Simulation summary

| Crystal | Symmetry | System | Functional | Remark | Result | measured |
|---|---|---|---|---|---|---|
| Pd5Te2 | C2/m | - | SG4 | doubtful: it includes the strain energy of another functional's geometry | enthalpy of formation -0.3 eV/atom | - |
| CaIn2LaRh4 | P-6m2 | (11-20) facet, t_film = 11.3 Å | optB88-vdW | - | density of states within about 0.2 eV of the Fermi energy 0.744 states/eV per atom | - |
| ordered Cd0.8Zn0.2S | Imm2 | (100) facet, t_film = 8.1 Å | HSE06 | - | E_vac − E_VBM 6.6 eV | - |
| NiGe2 | Fm-3m | neutral Ge vacancy, 24-atom cell, Ge-rich | r2SCAN | - | E_form 0.7 eV | - |
| TaVN | P3m1 | neutral N interstitial, 27-atom cell | HSE06 | - | density of states within about 0.4 eV of the Fermi energy 0.419 states/eV per atom | - |
| Sb2SiV4 | I4/mcm | - | r2SCAN+D3(BJ) | - | density of states within about 0.4 eV of the Fermi energy 0.782 states/eV per atom | - |
| BiHf2SbTi2 | I4mm | (100) facet, t_film = 7.9 Å | r2SCAN+SOC | - | WF 4.0 eV | - |
| K2NbRuO6 | Fm-3m | neutral C interstitial, 30-atom cell | r2SCAN | - | largest atomic shift in the host crystal 0.889 Å | - |
| BaCaMnTe3 | Cmcm | Bi(Te) (6-fold site), sublattice concentration 1/18 | r2SCAN | not the ground state | lattice parameter a 4.594 Å; lattice parameter b 15.23 Å; lattice parameter c 11.80 Å; avg. dopant–NN distance (6 neighbors) 3.184 Å; atomic volume change ΔΩ/Ω0 0.194 % | - |
| CdO4SnZn2 | Pm | neutral v(Zn) (site 1 of 2), 32 atoms per supercell | B1WC | doubtful: a label or description may not fit the structure that was computed | theoretical widest gap in the density of states around EF 1.202 eV; theoretical energy separation between the highest filled and lowest empty states 1.202 eV | - |
| Co3Ti4 | P6_3/m | - | SevenNet-0 (machine-learned potential) | - | enthalpy of formation -0.3 eV/atom | - |
| Cu9In2Mg | C2/m | neutral v(Cu) (site 2 of 3), 36 atoms per supercell | r2SCAN | - | mean outward displacement of first-shell atoms from the defect site -0.096 Å; largest atomic shift in the host crystal 0.172 Å | - |
| Al2AsIn4P5 | Pmm2 | Ti(Al) (site 1 of 2), sublattice concentration 1/4 | r2SCAN | - | highest spin moment of any atom 0.832 Bohr magnetons | - |
| MgW4Ir5 | P4/mmm | (110) surface, 5.9 Å film | r2SCAN+D3(BJ) | doubtful: it includes the strain energy of another functional's geometry | surface formation energy 3.7 J/m^2 | - |
| chalcopyrite CuGaTe2 | I-42d | Fe(Cu), sublattice concentration 1/8 | SevenNet-0 (machine-learned potential) | - | ΔE_sub 0.9 eV | - |
| O3SrZr | Imma | - | MACE-MPA-0 (machine-learned potential) | - | average volume per atom 14 Å³ per atom | O3SrZr (Pnma): volume = 13.79 Å³/atom (diffraction) |